hybrid DFT (HSE06) gives LiNbO2 in P6_3/mmc a volume of 9 Å³ per atom. Experimentally, it has a volume of 9.66 Å³/atom (diffraction).
DFT (r2SCAN) predicts that LiGe in I41/amd has a volume of 16 Å³ per atom. Experimentally, LiGe (I41/a) has a volume of 17.23 Å³/atom (293 K, diffraction).
DFT (r2SCAN) gives ScHfN2 in R-3m a volume of 11 Å³ per atom.
r2SCAN+U+rVV10 predicts that CuTeCl5 in P4/n has a volume of 25 Å³ per atom.